Fe6GaSb [P-6m2], spins alternating (0001) planes | r²SCAN | net moment: 0.06 μB per atom
Bi2RuFeO6 [R3] | PBE | net moment: 0.39 μB per atom
V2S3Te [P3m1, #156] | r2SCAN+rVV10 | net moment: 0.30 μB per atom
H12CuSiN2O6 [P-1, #2] | HSE06 | net moment: 0.05 μB per atom
Mn2PtPd5 [P4/mmm, #123] | LDA | net moment: 1.08 μB per atom
SrBaRu2O6 [Fm-3m] | AM05 (remark: doubtful) | net moment: 0.25 μB per atom
PtCrO2 [C2/m] | SCAN | net moment: 0.00 μB per atom
ZrAlFe4 [Pmma], spins ferromagnetic | PBEsol | net moment: 1.00 μB per atom
VNbO4 [P21/c, #14], spins alternating (001) planes | PBEsol | net moment: 0.00 μB per atom
V4In2O9 [C2/m, #12] | r²SCAN | net moment: 0.27 μB per atom
Pd2CoNi [P3m1, #156] | BLYP | net moment: 0.77 μB per atom
CoFe [P-6m2, #187] | WC | net moment: 1.98 μB per atom [lab value: Fe0.5Co0.5 (Pm-3m): saturation moment per atom = 2.42 μB (magnetization)]
GdRu2Ge2 [I4/mmm, #139] | PBEsol | net moment: 1.42 μB per atom [lab value: saturation moment per atom = 1.4 μB (in a saturating field, 2 K, vibrating-sample magnetometry)]
MgCuO2 [P-6m2, #187] | r²SCAN | net moment: 0.13 μB per atom
Eu2AuIn3 [Cmcm, #63] | PBE+U | net moment: 0.00 μB per atom
Li2MnF4 [Cmmm, #65], -2% biaxial strain in the (001) plane | PBE+U | net moment: 0.71 μB per atom
W3Mn3B4 [Amm2, #38] | LAK | net moment: 0.73 μB per atom
Mn3Co3Pt2 [P-4m2, #115], -0.5% uniaxial strain along [001] | PBE | net moment: 1.81 μB per atom
Ca2Fe2GeO7 [P-421m, #113] | PBE+U | net moment: 0.00 μB per atom
DyPtBi [F-43m], -2.25% biaxial strain in the (001) plane, other dimensions held | PBE (remark: doubtful: the cells may be in different spin or electronic states, so their differences needn't come from the stated change) | net moment: 1.60 μB per atom
TiVO4 [Pmn21, #31], +1% biaxial strain in the (001) plane | PBEsol | net moment: 0.17 μB per atom
FeWSn2 [P21, #4], +2.4% biaxial strain in the (010) plane, other dimensions held | PBEsol | net moment: 0.55 μB per atom
Fe3Sn [Fm-3m, #225] | PBE | net moment: 1.65 μB per atom [lab value: Fe3Sn (P63/mmc): net moment = 1.7 μB/atom (at 2 K, by SQUID magnetometry, on a single crystal)]
La2ScRuO6 [P4/mmm, #123] | PBE | net moment: 0.09 μB per atom